First-principles data

crystal, space group, functional, atomic volume [Å³/atom], measured
tetragonal ordered Cd0.2Zn0.8Se, "I-4m2, tetragonal", r2SCAN+rVV10, 23.5, -
rhombohedral La2Rh7, "R-3m, rhombohedral", r2SCAN, 17.8, La2Rh7 (P63/mmc): volume = 17.63 Å³/atom (diffraction)
trigonal TaVC, "P3m1, trigonal", r2SCAN, 12.4, -
tetragonal PtCrO4, "I41md, tetragonal", r2SCAN, 10.2, -
tetragonal Sc5Ni2Bi, "I4/mcm, tetragonal", r2SCAN, 20.7, -
ErMoB4, Pbam, r2SCAN, 10.4, -
orthorhombic MgPd8Sn2, "Immm, orthorhombic", r2SCAN, 16.5, -
hexagonal MnSn, "P6/mmm, hexagonal", r2SCAN, 20.1, -